Computed values

Within HSE06, CsCl-type TaMo is found to have a calculated band gap of 0.00 eV.

Within r2SCAN, VWCN in P3m1, #156 ([1-100] axis strained uniaxially by -0.8%) is found to have a V/N of 9.6 Å³/atom.

In3Se in I4/mmm, #139 was studied in MS1, where its DOS within ~0.2 eV of EF equals 0.326 states/eV per atom.

C8H10ClN3O in P-1 was studied in BEEF-vdW, where its V/N equals 11.2 Å³/atom. In the lab, C8H10ClN3O (P-1) shows a volume of 10.06 Å³/atom (150 K, diffraction).